With DFT-PBE, we obtain for LuN [Fm-3m] (remark: doubtful; without LO-TO splitting) a highest Γ-point phonon frequency of 207 cm^-1. In the lab, LuN (Fm-3m) shows a highest zone-centre phonon of 273 cm⁻¹ (film, far-infrared FTIR). Calculations on BaSrZr2O6 [Cmmm] with DFT (LDA) (remark: doubtful: it includes the strain energy of another functional's geometry) yield a relative total energy (Amm2 phase taken as zero) of -5.41 meV per atom. Calculations on Ti2NbVN4 [C2/m] with MACE-MPA-0 (machine-learned potential) (remark: without LO-TO splitting) yield a highest Γ-point phonon frequency of 567 cm^-1. Calculations on AgPt3Au2 [C2] (+0.8% (001) biaxial strain) with DFT (r2SCAN) yield a longest Ag bond length in the first coordination shell of 2.935 Å and a relative change in the (001) interplanar spacing of -0.885 %. Calculations on In2GaAlSe6 [R3] (-1.5% uniaxial strain along [11-20]) with DFT-PBE (remark: doubtful: the k-mesh, or the interpolation on it, may be too coarse) yield a DOS near E_F (about ±0.2 eV) of 0.017 states/eV per atom. With DFT-PBEsol, we obtain for CdHgSeTe [P3m1] a formation enthalpy of -0.28 eV atom⁻¹. Calculations on Ba2VNbO6 [P4/mmm] (uniaxially strained by +0.75% along [001]) with DFT-PBEsol yield a lattice constant a of 4.012 Å, a cell length c of 8.088 Å, a mass per unit volume of 6.564 g/cm³, a mean distance to the closest neighbouring atom of 2.156 Å, a shortest center-to-vertex distance in the V coordination polyhedron of 2.006 Å and a longest V bond length in the first coordination shell of 2.045 Å. Calculations on Heusler TiCo2Sn [Fm-3m] (+2% uniaxial strain along [110]) with DFT-PBEsol yield a magnetic moment of 0.50 μB/atom. As measured, unstrained TiCo2Sn (full Heusler, Fm-3m) has a saturation moment per atom of 0.49 μB. With GFN1-xTB (tight binding), we obtain for ZrMo2ReS8 [P3m1] (-1.2% (0001) biaxial strain) (remark: doubtful: it relaxed to a cell whose proportions differ from the given one's by over 8%) a DOS near E_F (about ±0.4 eV) of 0.259 states/eV per atom, an E_strain of 3.235 meV per atom and an average in-plane stress (σ_xx + σ_yy)/2 (tensile > 0) of -2.337 GPa. Calculations on LiMnBi2 [P4/nmm] with PET-OMat-S (machine-learned potential) (remark: not the ground state; without LO-TO splitting) yield a highest Γ-point phonon frequency of 195 cm^-1. Calculations on Pb2ZrSnSe6 [Cm] with DFT-PBEsol yield a volume per atom of 31.1 Å3/atom. Calculations on GeSi3O8 [C2] (+2.4% biaxial strain in the (001) plane, other dimensions held) with DFT-PBE yield a computed minimum direct band gap of 4.960 eV. Calculations on TiHfCN [P4/mmm] (-1.6% (100) biaxial strain) with LAK yield a DOS near E_F (about ±0.2 eV) of 0.276 states/eV per atom and a mean carrier speed at the Fermi energy of 7.092 10⁵ m/s. Calculations on a 2D form of cadmium(II) iodide (+1% equibiaxial in-plane strain) with PW91 yield a computed E_g of 2.48 eV. Calculations on lithium scandium tetrafluoride [R-3m] (under 1.5 GPa) with DFT-PBE yield a volume per atom of 11.2 Å3/atom. With LDA (VWN), we obtain for MnFe2Ni9 [P4/mmm] a DOS near E_F (about ±0.4 eV) of 0.935 states/eV per atom, a near-E_F spin polarization of -33.72 % and a maximum atom-resolved spin moment of 3.162 μB. Calculations on Zn2SiO4 [I-42d] (+0.75% biaxial strain in the (001) plane) with HSE06@PBE yield a computed E_g of 4.65 eV. Experiment gives unstrained Zn2SiO4 (willemite, R-3) a band gap of 5.4 eV. With DFT-PBE, we obtain for CoPtCu2Al8 [C222] a volume per atom of 15.0 Å3/atom. Calculations on MoCoSi2 [P4/mmm] with DFT-PBE yield a DOS near E_F (about ±0.2 eV) of 0.751 states/eV per atom and a mean carrier speed at the Fermi energy of 3.469 10⁵ m/s. Calculations on In4Al4As3Sb5 [Pmm2] with DFT-PBEsol (remark: doubtful: the gap is so narrow that the bands may be inverted) yield an average electron effective mass of 0.03 m₀. Calculations on Ga3LuO6 [R3] with DFT-PBEsol (remark: doubtful: it includes the strain energy of another functional's geometry) yield a formation enthalpy of -2.29 eV atom⁻¹. With DFT (LDA), we obtain for TaVWC2 [R3m] a DOS near E_F (about ±0.2 eV) of 0.598 states/eV per atom. Calculations on Pb3Ge2Se5 [R-3m] (at 2 GPa) with DFT-PBEsol yield a lattice constant a of 4.096 Å, a cell length c of 50.89 Å, a mass per unit volume of 7.829 g/cm³, a mean distance to the closest neighbouring atom of 2.871 Å, a shortest center-to-vertex distance in the Se coordination polyhedron of 2.790 Å and a longest Se bond length in the first coordination shell of 3.000 Å. With SevenNet-l3i5 (machine-learned potential), we obtain for Ni2Au2In3Sn3 [P3m1] a volume per atom of 21.7 Å3/atom.